r2SCAN+rVV10 predicts that Ba3Cu2Sb4 [C2/m] has a volume of 31.4 Å³/atom.

DFT-r2SCAN predicts that Ni2Ca3Ge7 [Cmmm, no. 65] has a volume of 18.8 Å³/atom.

DFT-r2SCAN gives PdMoZrHf [P4mm, no. 99] a volume of 18.3 Å³/atom.

DFT-r2SCAN predicts that Fe2Ce2O3S2 [I4/mmm, no. 139] has a volume of 15.4 Å³/atom.

DFT-r2SCAN predicts that BiAg2BaF8 [Pmn2_1, no. 31] has a volume of 16.1 Å³/atom.

DFT-r2SCAN gives MnFeAs [P-62m] a volume of 14.2 Å³/atom. When MnFeAs (P-62m) is measured, the volume is 13.38 Å³/atom (diffraction).

DFT-r2SCAN predicts that Pd3Na4KF12 [Im-3, no. 204] has a volume of 13.7 Å³/atom.

DFT-r2SCAN predicts that W2Ca2SrBa3O12 [P1, no. 1] has a volume of 14.6 Å³/atom.